DFT results

Experiment gives Gd5Si3 (P63/mcm) a = 8.51 Å. We ran BEEF-vdW on Gd5Si3 (space group P63/mcm) and found that its lattice constant a is 8.628 Å and its lattice constant c is 6.401 Å.
In experiments on BaLa2ZnO5 (I4/mcm), a = 6.909, c = 11.591 Å (diffraction). We ran DFT-PBEsol on tetragonal BaLa$_{2}$ZnO$_{5}$ (space group I4/mcm, no. 140) and found that its lattice constant a is 6.837 Å and its lattice constant c is 11.515 Å.